First-principles data

We ran r2SCAN meta-GGA on Hf3Zr3PtSb2 [P-62m] (+1% biaxial strain in the (0001) plane) and found that its density of states within about 0.2 eV of the Fermi level is 0.519 states/eV per atom, its energy relative to the unstrained cell is 3.183 meV/atom and its mean in-plane stress, positive in tension is 2.369 GPa.
When CsNa2TaSe3O [Cm] is calculated with r2SCAN meta-GGA, the mean electron mass is 1.53 m_e.
We ran r2SCAN meta-GGA on CdCuZn2Se4 [I-42m] and found that its density is 5.499 g/cm³, its mean distance to the nearest neighbour is 2.438 Å, its lattice constant a is 5.691 Å and its mean distance from the Cd site to its 4 nearest neighbours is 2.635 Å.
When Rh3Ru5 [P2/m] (under an applied pressure of 6 GPa) is calculated with DFT (PBEsol), the density of states within about 0.2 eV of the Fermi level is 0.944 states/eV per atom.
When γ-TiAl [P4/mmm] is calculated with r2SCAN meta-GGA, the volume is 16.1 Å³/atom.
We ran DD-r2SCANH on LaMoN3 [Ama2] and found that its calculated smallest direct gap is 1.994 eV and its median energy of the optical transitions is 6.077 eV.
We ran MS-B86bl on NiPt4Ag3 [P3m1] (remark: doubtful) and found that its largest spin moment on one atom is 0.986 μB.
When MoNi4Cu [I422] is calculated with HSE06 hybrid DFT, the density of states within about 0.2 eV of the Fermi level is 0.534 states/eV per atom.
We ran PET-OMAD-S (machine-learned potential) on InAlTe2 [Cm] and found that its energy of formation is -0.32 eV/atom.
We ran DFT-LDA on Co3PtCu3 [Imm2] and found that its net moment is 0.69 μB/atom.
We ran HSE06 hybrid DFT on Fe2Co7Pt3 [Cm] and found that its density of states within about 0.4 eV of the Fermi level is 0.315 states/eV per atom, its spin polarisation near the Fermi level is -32.21 % and its largest spin moment on one atom is 3.396 μB.
We ran rVV10 on ZrSO [Pnma] and found that its hole mass (harmonic mean over directions) is 0.825 m_e, its shear modulus (Hill average) is 43.71 GPa, its Young's modulus (Hill average) is 115.1 GPa and its Poisson's ratio (Hill average) is 0.316.
We ran SCC-DFTB+LJ (tight binding) on C10H18 [P2_1/c] (under an applied pressure of 1.5 GPa) (remark: doubtful) and found that its hole mass (harmonic mean over directions) is 2.293 m_e.
When La2OS2 [P4/nmm] is calculated with r2SCAN+D3(BJ), the mean electron mass is 0.46 m_e.
When La3AsS3 [P2_1/m] ([001] axis strained uniaxially by -0.8%) is calculated with HSE06 hybrid DFT, the volume is 28.9 Å³/atom.
We ran CHGNet 0.3.0 (machine-learned potential) on MnAl (manganese aluminum) [Pm-3m] and found that its volume is 12.9 Å³/atom.
We ran DD-r2SCANH on H8TiN2F6 [P-3m1] (at 2 GPa) and found that its calculated band gap is 10.24 eV.
When Co3Sn2 [P4/mmm] (at the lattice parameters of Co3Ga2) is calculated with optPBE-vdW (remark: doubtful), the net moment is 0.38 μB/atom.
We ran B1WC on PbZnTe2 [P3m1] and found that its calculated band gap is 1.26 eV.
We ran HSE06+D3 on YAlCl6 [C2] ((001) plane strained biaxially by -1%) and found that its lattice constant a is 6.378 Å, its lattice constant b is 11.05 Å, its lattice constant c is 6.427 Å, its density is 2.557 g/cm³, its mean distance to the nearest neighbour is 2.365 Å and its shortest distance from Cl to its first shell of neighbours is 2.321 Å.
We ran QSGW on K2MgCl2I2 [I4/mmm] (at 1.5 GPa) and found that its onset of strong absorption (10 per μm) is 8.150 eV, its reflectance at 589 nm is 6.589 %, its refractive index at 589 nm is 1.691, its extinction coefficient at 589 nm is 0.000, its refractive index at 193 nm is 1.934 and its extinction coefficient at 193 nm is 0.000.
We ran r2SCAN meta-GGA on HfFePtSi2 [I-4m2] and found that its lowest optical phonon at the zone centre (negative if imaginary) is 93.01 cm⁻¹.
We ran r2SCAN meta-GGA on Au3CuSn3 [R-3] and found that its volume is 22.1 Å³/atom.
We ran r2SCAN+SOC on ScTiFe2 [P4/mmm] and found that its net moment is 0.07 μB/atom.
We ran r2SCAN meta-GGA on Sc4SbTe4 [C2/m] and found that its calculated band gap is 0.00 eV.
We ran HSE06+D3 on Ga3Se2S [P3m1] (under an applied pressure of 4 GPa) and found that its calculated smallest direct gap is 1.987 eV.
When Pb2CdBr6 [P-31m] ([11-20] axis strained uniaxially by -1.5%) is calculated with r2SCAN+rVV10, the energy relative to the unstrained cell is 0.657 meV/atom and the uniaxial stress, positive in tension is -0.376 GPa.
When Mg2HgZnS4 [R3m] (R3m ordered phase, 10% dissimilar pairs) is calculated with HSE06 hybrid DFT, the calculated band gap is 1.61 eV.
We ran MS0 on CsCl-type TiAu (under an applied pressure of 2.5 GPa) and found that its volume is 16.8 Å³/atom. As measured, TiAu (Pm-3m) at ambient pressure has a volume of 17.23 Å³/atom (diffraction).
When cubic perovskite barium metatitanate is calculated with MACE-MPA-0 (machine-learned potential), the energy of formation is -3.22 eV/atom. Experimentally, BaTiO3 (P4mm) has a formation enthalpy of -1660 kJ/mol, or -3.441 eV/atom (298 K, Barin's thermochemical tables).
We ran r2SCAN meta-GGA on TiIrCuIn [F-43m] ((111) plane strained biaxially by +1.6%) and found that its lattice constant a is 6.328 Å, its density is 10.98 g/cm³, its mean distance to the nearest neighbour is 2.664 Å, its shortest distance from Cu to its first shell of neighbours is 2.678 Å, its longest distance from Cu to its first shell of neighbours is 2.760 Å and its strain normal to the (111) plane is -1.371 %.
We ran DFT (PBEsol) on Ruddlesden–Popper K3Cd2F7 [I4/mmm] and found that its median energy of the optical transitions is 12.81 eV.